SCAN run on AlSb finished: bulk modulus = 56 GPa [experiment: bulk modulus 59 GPa (polycrystal, 298 K)]
r²SCANh run on nantokite (CuCl) finished: bulk modulus = 55 GPa [experiment: bulk modulus 40 GPa (zincblende)]
HSE06 run on rock salt NaI finished: bulk modulus = 16 GPa [experiment: bulk modulus 14.5 GPa]
HSE06 run on B1 LiBr finished: bulk modulus = 27 GPa [experiment: bulk modulus 23.8 GPa (NaCl structure, 298 K, adiabatic)]
r²SCAN0 run on CoSb₃ (space group No. 204) finished: bulk modulus = 95 GPa [experiment: bulk modulus 93 GPa (skutterudite)]
AM05 run on Bi₁₂SiO₂₀ (space group No. 197) finished: bulk modulus = 55 GPa [experiment: bulk modulus 63 GPa (powder, synchrotron X-ray diffraction under pressure)]
vdW-DF2 run on rock salt AgBr (space group No. 225) finished: bulk modulus = 34 GPa [experiment: bulk modulus 40.6 GPa (rock salt, single crystal, from stiffness constants)]
HSEsol run on cubic CdF₂ finished: bulk modulus = 117 GPa [experiment: bulk modulus 105.4 GPa (fluorite, 295 K, adiabatic, ultrasonic pulse)]
LDA run on geikielite (MgTiO3) (space group R-3) finished: bulk modulus = 187 GPa [experiment: bulk modulus 161 GPa (single crystal, high-pressure single-crystal X-ray diffraction)]
B3LYP run on chalcopyrite SnZnP₂ (space group No. 122) finished: bulk modulus = 64 GPa [experiment: bulk modulus 69.4 GPa (chalcopyrite, 298 K)]
revTPSS run on zinc-blende GaAs (space group F-43m) finished: bulk modulus = 67 GPa [experiment: bulk modulus 76 GPa (polycrystal, 298 K)]
revPBE+D3 run on cubic perovskite MgKF₃ finished: bulk modulus = 65 GPa [experiment: bulk modulus 75 GPa (cubic perovskite, adiabatic)]
r²SCAN0 run on Ca4GdO(BO3)3 (space group Cm) finished: bulk modulus = 112 GPa
rVV10 run on L12 Ni₃Fe finished: bulk modulus = 195 GPa
HSEsol run on alpha-SnSe (space group No. 62) finished: bulk modulus = 35 GPa [experiment: bulk modulus 31 GPa (isothermal)]
AM05 run on Cr (space group Im-3m) finished: bulk modulus = 283 GPa [experiment: bulk modulus 160 GPa (298 K)]
r²SCAN+U, Reuss's bound at 300 K run on gadolinium orthoferrite (FeGdO₃) finished: bulk modulus = 183 GPa [experiment: bulk modulus 182 GPa (FeGdO3-type perovskite, isothermal, from high-pressure compression)]
vdW-DF3-opt2, Reuss's bound, as under hydrostatic pressure run on BiMn2O5 (space group Pbam) finished: bulk modulus = 146 GPa [experiment: bulk modulus 138 GPa (synchrotron powder XRD in diamond anvil cell)]
optB88-vdW run on TlCl (space group Pm-3m) finished: bulk modulus = 28 GPa [experiment: bulk modulus 23.6 GPa (cubic, single crystal, 293 K, from single-crystal elastic constants)]
HSE06+D3 run on SnMn₃ (space group No. 194) (remark: D3 may have made this false; near a switch in D3) finished: bulk modulus = 74 GPa [experiment: bulk modulus 64.5 GPa (hexagonal kagome, antiferromagnetic, single crystal, 300 K, resonant ultrasound spectroscopy)]
HSE06+D3 run on rhombohedral Sb finished: bulk modulus = 51 GPa [experiment: bulk modulus 39.7 GPa (298 K, high-pressure X-ray diffraction)]
optB86b-vdW run on rock-salt HfN (space group Fm-3m) finished: bulk modulus = 285 GPa [experiment: bulk modulus 306 GPa (rock salt)]
MS2 run on Ca₄LaO₁₀B₃ (space group No. 8) finished: bulk modulus = 100 GPa
vdW-DF-cx run on alpha-MoSi₂ finished: bulk modulus = 214 GPa [experiment: bulk modulus 193.5 GPa (tetragonal, sample density 6.041 g/cm3, about 97% dense)]